| crystal | space group | case | theory | remark | result | experiment |
|---|---|---|---|---|---|---|
| YGaI4 | C2/m | - | vdW-DF3-opt1 | - | lowest optical phonon frequency at Γ (imaginary shown as negative) 34.19 1/cm | - |
| KNO3 | R3m | - | HSE06 | - | theoretical lowest direct bandgap 5.117 eV | - |
| LaYInAl | F-43m | - | r²SCAN | - | DOS within ~0.2 eV of E_F 0.420 states/eV per atom; average v_F 5.322 10⁵ m/s | - |
| ordered Mg0.6Zn0.4O | R-3m | -0.8% (0001) biaxial strain | r²SCAN | - | theoretical lowest direct bandgap 3.698 eV | - |
| 2H-AlP | - | at 1.5 GPa | r²SCAN | - | volume per atom 20.2 Å³ per atom | - |
| RuB2 | Pmmn | -0.5% biaxial strain in the (100) plane | vdW-DF-cx | - | volume per atom 8.9 Å³ per atom | unstrained RuB2 (Pmmn): volume = 8.97 Å³/atom (diffraction) |
| TaGe | Fm-3m | - | MS2 | - | enthalpy of formation 0.10 eV atom⁻¹ | - |
| ZnSnBi2 | I-42d | -1.5% strain applied along the [001] axis | MS-PBEl | - | DOS within ~0.2 eV of E_F 0.104 states/eV per atom | - |
| NaGaSi | P6_3/mmc | - | SevenNet-l3i5 (machine-learned potential) | - | K_0 39 GPa | - |
| Hf2TiSe3S3 | P1 | - | r2SCAN+D3(BJ) | - | ρ_calc 5.971 g/cc; average nearest-neighbor distance 2.508 Å; a 6.265 Å; cell length b 6.273 Å; unit-cell parameter c 7.000 Å; average distance between Se and its 3 nearest neighbours 2.631 Å | - |
| BeZn3S4 | P-43m | +0.8% strain applied along the [001] axis | r²SCAN | - | theoretical lowest direct bandgap 3.367 eV | - |
| W2Al2S5O3 | Imm2 | - | vdW-DF3-opt2 | doubtful: the cell and its end members may not have kept one structure | E_mix (ref. WAlO4 and WAlS4, both Cmmm) 58.35 meV/atom | - |
| Au3GaAlSb5 | R3m | - | MS0 | doubtful: it includes the strain energy of another functional's geometry | enthalpy of formation -0.04 eV atom⁻¹ | - |
| Al2Te5 | Cmc2_1 | -1% (001) biaxial strain | rVV10 | - | strain energy 1.145 meV/atom; mean in-plane stress (negative in compression) -0.557 GPa | - |
| BN | F-43m | +2.4% (110) biaxial strain | HSE06 | - | theoretical lowest direct bandgap 9.790 eV | BN (hexagonal (layered), P63/mmc): smallest direct gap = 6.42 eV (film, 300 K, photocurrent excitation spectroscopy) |
| CdGa4As4Se | R3m | - | PET-OMat-S+D3(BJ) (machine-learned potential) | - | enthalpy of formation -0.32 eV atom⁻¹ | - |
| ZrGeO4 | I4_1/amd | (001) biaxial strain, ε_∥ = +1%, ε_⊥ = 0 | optB88-vdW | - | theoretical electronic band gap 3.66 eV | - |
| HfV2WN4 | Pmm2 | - | PBEsol | without LO-TO splitting | highest Γ-point phonon frequency 739 1/cm | - |
| Sr6SiGeO2 | Imm2 | - | HSE06 | - | highest zone-center phonon frequency of the computed cell 345.5 1/cm; E_mix (ref. Sr3SiO and Sr3GeO, both Imma) 0.085 meV/atom | - |
| LaYAuGe | Amm2 | - | r²SCAN | - | DOS within ~0.2 eV of E_F 0.545 states/eV per atom; average v_F 3.138 10⁵ m/s; Drude plasma energy ħω_p averaged over directions 2.570 eV; bulk resistivity × MFP, directional mean 29.42 10⁻¹⁶ Ω m² | - |
| Sr2MgIn3 | Cm | - | r²SCAN | - | a 11.84 Å; cell length b 5.054 Å; unit-cell parameter c 8.183 Å; ρ_calc 5.003 g/cc; average nearest-neighbor distance 3.124 Å; β (conventional cell) 132.5 degrees | - |
| TaRh2 | Cmmm | -1.6% biaxial strain in the (001) plane | rVV10 | - | DOS within ~0.2 eV of E_F 0.524 states/eV per atom | - |
| TiIn3 | I4/mmm | - | rMS-RPBEl | - | volume per atom 21.2 Å³ per atom | - |
| ZnAsTe | Pmn2_1 | - | PBEsol | - | K_0 57 GPa | - |